Crystal	Symmetry	Case	Theory	Remark	Computed minimum vertical band gap [eV]	experiment
α-SnSe	Pnma	-	HSE06@PBE	doubtful: the k-points may have missed a band edge, or a crossing of bands	1.248	smallest direct gap = 1.2 eV (orthorhombic, 300 K)
Ca2NCl	R-3m	-3% uniaxial strain along [0001]	PBEsol	-	2.170	-
wolframite-type ZnWO₄	-	(100) biaxial strain, ε∥ = +2%, ε⊥ = 0	PBE0@PBE	-	5.316	-
rutile HfO₂	-	(001)-plane biaxial strain: -2%	LDA	-	3.845	unstrained HfO2 (monoclinic, P21/c): smallest direct gap = 5.61 eV (powder, 300 K, diffuse reflectance)